Calculated properties

[MACE-MPA-0 (machine-learned potential)] IrCuAl4 [I422]: lowest zone-centre optic mode frequency (negative when imaginary) = 133.0 1/cm
[r2SCAN] Ba2PCl [R-3m], (11-20) surface, 6.9 Å film: average nearest-neighbor distance ⟨d_NN⟩ = 3.105 angstrom, slab thickness d between the centres of the outermost atoms = 4.475 angstrom, minimum interatomic distance = 3.020 angstrom
[MACE-MPA-0 (machine-learned potential)] cadmium oxide (CdO) [Fm-3m, #225]: atomic volume = 14 A^3/atom; vs experimental value: volume 12.95 Å³/atom (diffraction)
[PBEsol] Mg16In2Al3Sn3 [P1, #1], dopants on mutually distant sites: mean density of states in a window of roughly ±0.4 eV centred on E_F = 0.413 states/eV per atom
[r²SCAN+rVV10] HfSnSe3Te [P3m1, #156]: heat of formation = -0.8 eV atom⁻¹
[PBE+D3] antifluorite potassium selenide [Fm-3m, #225], (111) facet, d_slab = 8.6 Å: VBM depth below vacuum = 3.4 eV
[HSE06@PBE] MgZn5O6 [P31m, #157]: theoretical band gap = 2.9 eV
[MEAM (force field)] NiAl5 [C2/m, #12], (100) facet, d_slab = 13.3 Å: γ_surf = 0.6 J/m²
[PBEsol] V3B2 [P4/mbm, #127], (100) facet, d_slab = 5.7 Å: WF = 4.1 eV
[PBE] AlIn2GaP3As [Cm, #8]: ρ = 4.250 g/cm³, average nearest-neighbor distance ⟨d_NN⟩ = 2.452 angstrom, lattice parameter along the a axis = 13.53 angstrom, cell length b = 4.078 angstrom, cell length c = 7.107 angstrom, conventional-cell β = 99.98 deg
[r²SCAN+rVV10] ε-Cu3Sn [Pmmn, #59], (100) facet, d_slab = 6.4 Å: theoretical band gap = 0.0 eV; vs experimental value: bulk Cu3Sn (Cmcm): band gap 0 eV (metallic, no gap)
[PBE] 6R-calcium disilicide, neutral vacancy on the silicon sublattice (site 2 of 2), 24-atom host supercell, Si-rich regime: energy of formation = 2.3 eV
[PBE] nickel arsenide (NiAs) [Cmc2_1, #36]: theoretical band gap = 0.0 eV; vs experimental value: NiAs (niccolite, P63/mmc): band gap 0 eV (metallic, no gap)
[PBE] WMoSi4 [Cmmm, #65], (100) facet, d_slab = 6.8 Å: mean density of states in a window of roughly ±0.2 eV centred on E_F = 0.670 states/eV per atom
[PBEsol] NbPt2 [Immm, #71], (001) facet, d_slab = 4.2 Å: WF = 5.5 eV
[PBEsol] Mo3IrCuAl3 [P3m1, #156], neutral copper antisite on the aluminum site (next to 3 Al, 3 Cu, 1 Ir and 4 Mo), supercell of 32 atoms: average displacement of first-nearest-neighbor atoms away from the defect site = -0.026 angstrom, max. displacement of host atoms = 0.100 angstrom